monoclinic Li5GeAs3 (space group C2/c) was studied in r2SCAN meta-GGA, where its bulk modulus B0 equals 36 GPa.
Ti6N5 (space group C2/m) was studied in r2SCAN meta-GGA, where its bulk modulus B0 equals 259 GPa.
Within r2SCAN meta-GGA, CoMnN2 (space group R3m) is found to have a bulk modulus B0 of 142 GPa.
monoclinic Cu16In7SbO32 (space group C2) was studied in r2SCAN+U, where its bulk modulus B0 equals 161 GPa.
Within r2SCAN meta-GGA, cubic Sc2RuHg (space group Fm-3m) is found to have a bulk modulus B0 of 121 GPa.
Within r2SCAN+rVV10, orthorhombic Ca3Bi4 (space group Cmcm) is found to have a bulk modulus B0 of 40 GPa.
monoclinic Ba3Zn2Sb4 (space group C2/m) was studied in r2SCAN meta-GGA, where its bulk modulus B0 equals 35 GPa.
Within r2SCAN meta-GGA, rhombohedral LaBiO3 (space group R3c) is found to have a bulk modulus B0 of 45 GPa.
Within r2SCAN+U+rVV10, triclinic Ni4ScSb3O12 (space group P1) is found to have a bulk modulus B0 of 146 GPa.
CrBr3 (space group R-3) was studied in r2SCAN+rVV10, where its bulk modulus B0 equals 22 GPa. Experiment gives CrBr3 (R-3) a bulk modulus of 23 GPa (rhombohedral layered, ambient-pressure phase, 300 K, high-pressure X-ray powder diffraction).
KSrCeBiO6 (space group P-1) was studied in r2SCAN meta-GGA, where its bulk modulus B0 equals 116 GPa.
tetragonal Fe4Al3Si (space group I4/mmm) was studied in r2SCAN meta-GGA, where its bulk modulus B0 equals 102 GPa.